With PBE+U, we obtain for 2H-CuInO$_{2}$ a theoretical smallest direct gap of 1.141 eV.
Calculations on SrCoNO$_{2}$ (space group #123) with PET-OMat-S (machine-learned potential) yield a lowest zone-centre optic mode frequency (negative when imaginary) of -130.4 1/cm.
With DFT-PBE, we obtain for Mg$_{2}$ZrGeO$_{6}$ (space group #146) (remark: doubtful) a hole effective mass (harmonic mean over directions) of 1.780 m0.
With DFT-PBEsol, we obtain for BaCl2 (space group Pnma) (-1.2% biaxial strain in the (001) plane) a lowest zone-centre optic mode frequency (negative when imaginary) of 35.15 1/cm, a mean high-frequency relative permittivity of 3.428 and a direction-averaged n(0) of 1.851. Experimentally, unstrained BaCl2 (α, Pnma) has a refractive index of 1.73 (at 589 nm).
Calculations on Hf$_{2}$Ru$_{5}$N$_{7}$ (hafnium ruthenium nitride) (space group #12) with DFT-PBE yield an electronic density of states near the Fermi level (within about 0.4 eV) of 0.485 states/eV per atom.
Calculations on TaV$_{3}$N$_{4}$ (tantalum vanadium nitride) (space group #166) with DFT-PBE yield an electronic density of states near the Fermi level (within about 0.2 eV) of 0.775 states/eV per atom.
Calculations on Ga$_{4}$Sb$_{3}$Bi (space group #25) with MACE-MPA-0 (machine-learned potential) yield a V/N of 30.5 Å³/atom.
Calculations on the Cu-Zn compound Cu$_{6}$Zn (space group #166) with DFT-PBEsol yield a unit-cell edge length a of 2.553 angstrom, a c of 43.34 angstrom, a density ρ of 9.097 g/cm^3, an average nearest-neighbor distance of 2.521 angstrom, a shortest Zn–neighbor distance in the first coordination shell of 2.553 angstrom and a first-shell Zn bond distance (max.) of 2.586 angstrom.
Calculations on Al$_{2}$Se$_{3}$ (aluminum selenide) (space group #9) with vdW-DF-cx (remark: doubtful: it includes the strain energy of another functional's geometry) yield a ΔE$_{f}$ of -0.88 eV/atom. When it is measured, the formation enthalpy is -569 kJ/mol (298 K, thermochemical tables).
Calculations on ZrWO$_{5}$ (zirconium tungsten oxide) (space group #31) (+1.2% biaxial strain in the (010) plane) with vdW-DF-cx yield a CBM effective mass of 0.60 m0.
Calculations on rock-salt YN (space group #225) (-3% uniaxial strain along [110]) with DFT (LDA) yield a strain energy per atom of 13.18 meV/atom and a uniaxial normal stress (compression negative) of -10.15 GPa.
With DFT-PBE, we obtain for ordered Zr$_{0.25}$Ti$_{0.75}$Se$_{2}$ (space group #65) (remark: without LO-TO splitting) an ω$_{max}$(Γ) of 289 1/cm.